Simulation summary

We ran r²SCAN on the zirconium chromium silicide Zr4CrSi3 (I4/mcm) and found that its compression modulus is 126 GPa.
When the vanadium boride VB2 (P63/mmc) is calculated with r²SCAN, the compression modulus is 275 GPa. Experiment gives VB2 (P6/mmm) a bulk modulus of 262 GPa (high-pressure X-ray diffraction).
When the molybdenum oxide MoO3 (P31m) is calculated with r²SCAN+rVV10, the compression modulus is 100 GPa.
We ran PBE on the molybdenum boride MoB (I41/amd) and found that its compression modulus is 311 GPa. In the lab, it shows a bulk modulus of 311 GPa (powder, angle-dispersive X-ray diffraction in a diamond anvil cell).
We ran r²SCAN on the europium zirconium phosphide EuZrP2 (R-3m) and found that its compression modulus is 88 GPa.
We ran PBE on the niobium boride Nb3B4 (Immm) and found that its compression modulus is 274 GPa.
When YbB2C2 (P4/mbm) is calculated with r²SCAN, the compression modulus is 163 GPa.
We ran r²SCAN on the Sc-Pt-In compound ScPtIn (P-62m) (spin polarization neglected) and found that its compression modulus is 120 GPa.
We ran r²SCAN on the lutetium hafnium oxide Lu2HfO5 (C2/c) and found that its compression modulus is 170 GPa.
When the Pt-Zn-Ga compound PtZnGa (I4/mmm) is calculated with r²SCAN, the compression modulus is 131 GPa.
We ran r²SCAN on Zr2FeNiSi2 (P-62m) (no spin) and found that its compression modulus is 178 GPa.
When the hafnium mercury sulfide Hf2HgS (R-3m) is calculated with r²SCAN, the compression modulus is 128 GPa.
When PdF2 (P21/c) is calculated with r²SCAN, the compression modulus is 102 GPa.
We ran r²SCAN on the copper aluminum bromide CuAlBr4 (P-42c) and found that its compression modulus is 14 GPa.
When Cr6SiS (Pm-3) is calculated with PBE, the compression modulus is 243 GPa.
When Re2Ni2BeSi (Cmcm) is calculated with r²SCAN, the compression modulus is 304 GPa.